DFT results

G0W0 from r²SCAN gives KSc2InSe4 (P2/m) (start: r²SCAN) a lowest direct QP gap from one-shot GW starting from r2SCAN of 1.83 eV and an energy difference between the lowest direct and fundamental quasiparticle gaps (G₀W₀, r²SCAN starting point) of 0.19 eV.

G0W0 from r²SCAN gives cristobalite-like GeSe2 (I-42d, no. 122) a lowest direct QP gap from one-shot GW starting from r2SCAN of 3.00 eV and an energy difference between the lowest direct and fundamental quasiparticle gaps (G₀W₀, r²SCAN starting point) of 0.23 eV. Experiment gives GeSe2 (P21/c) a band gap of 2.5 eV (crystalline).

G0W0 from r²SCAN predicts that BiHgO2Br (Pbcn) (start: r²SCAN) has a lowest direct QP gap from one-shot GW starting from r2SCAN of 3.21 eV and an energy difference between the lowest direct and fundamental quasiparticle gaps (G₀W₀, r²SCAN starting point) of 0.13 eV.

G0W0 from r²SCAN gives Lu2TeO6 (P321) (start: r²SCAN) a lowest direct QP gap from one-shot GW starting from r2SCAN of 6.03 eV and an energy difference between the lowest direct and fundamental quasiparticle gaps (G₀W₀, r²SCAN starting point) of 0.19 eV.

G0W0 from r²SCAN predicts that orthorhombic InS (Pnnm) (start: r²SCAN) has a lowest direct QP gap from one-shot GW starting from r2SCAN of 2.51 eV and an energy difference between the lowest direct and fundamental quasiparticle gaps (G₀W₀, r²SCAN starting point) of 0.61 eV. As measured, it has a smallest direct gap of 2.58 eV (orthorhombic, single crystal, 10 K, optical absorption).

G0W0 from r²SCAN predicts that monoclinic LiAs (P21/c, no. 14) has a lowest direct QP gap from one-shot GW starting from r2SCAN of 1.43 eV and an energy difference between the lowest direct and fundamental quasiparticle gaps (G₀W₀, r²SCAN starting point) of 0.23 eV.

G0W0 from r²SCAN predicts that CsAuO2 (Cmcm) (start: r²SCAN) has a lowest direct QP gap from one-shot GW starting from r2SCAN of 4.38 eV and an energy difference between the lowest direct and fundamental quasiparticle gaps (G₀W₀, r²SCAN starting point) of 0.35 eV.

G0W0 from r²SCAN gives tetragonal Ba2LuNbO6 (I4/m, no. 87) a lowest direct QP gap from one-shot GW starting from r2SCAN of 4.92 eV and an energy difference between the lowest direct and fundamental quasiparticle gaps (G₀W₀, r²SCAN starting point) of 0.00 eV.

G0W0 from r²SCAN gives orthorhombic K2AuP (Cmcm, no. 63) a lowest direct QP gap from one-shot GW starting from r2SCAN of 1.86 eV and an energy difference between the lowest direct and fundamental quasiparticle gaps (G₀W₀, r²SCAN starting point) of 0.02 eV.

G0W0 from r²SCAN predicts that M-type LuTaO4 (C2/c) has a lowest direct QP gap from one-shot GW starting from r2SCAN of 6.49 eV and an energy difference between the lowest direct and fundamental quasiparticle gaps (G₀W₀, r²SCAN starting point) of 0.15 eV.

G0W0 from r²SCAN predicts that monoclinic MgBe(SO4)2 (C2, no. 5) has a lowest direct QP gap from one-shot GW starting from r2SCAN of 10.16 eV and an energy difference between the lowest direct and fundamental quasiparticle gaps (G₀W₀, r²SCAN starting point) of 0.05 eV.

G0W0 from r²SCAN predicts that cubic Rb(ClO4)Ne (F-43m, no. 216) (start: r²SCAN) has a lowest direct QP gap from one-shot GW starting from r2SCAN of 10.00 eV and an energy difference between the lowest direct and fundamental quasiparticle gaps (G₀W₀, r²SCAN starting point) of 0.00 eV.

G0W0 from r²SCAN predicts that rhombohedral CsTaF6 (R-3, no. 148) has a lowest direct QP gap from one-shot GW starting from r2SCAN of 11.28 eV and an energy difference between the lowest direct and fundamental quasiparticle gaps (G₀W₀, r²SCAN starting point) of 0.02 eV.

G0W0 from r²SCAN predicts that BeV2SiO8 (P-4) (start: r²SCAN) has a lowest direct QP gap from one-shot GW starting from r2SCAN of 6.12 eV and an energy difference between the lowest direct and fundamental quasiparticle gaps (G₀W₀, r²SCAN starting point) of 0.00 eV.

G0W0 from r²SCAN gives hexagonal K3P (P63/mmc, no. 194) (start: r²SCAN) a lowest direct QP gap from one-shot GW starting from r2SCAN of 1.16 eV and an energy difference between the lowest direct and fundamental quasiparticle gaps (G₀W₀, r²SCAN starting point) of 0.06 eV.

G0W0 from r²SCAN predicts that LiBaF3 (Pm-3m) (start: r²SCAN) has a lowest direct QP gap from one-shot GW starting from r2SCAN of 10.87 eV and an energy difference between the lowest direct and fundamental quasiparticle gaps (G₀W₀, r²SCAN starting point) of 0.00 eV. In the lab, LiBaF3 (Pm-3m) shows an optical gap of 10.08 eV (single crystal, VUV absorption edge).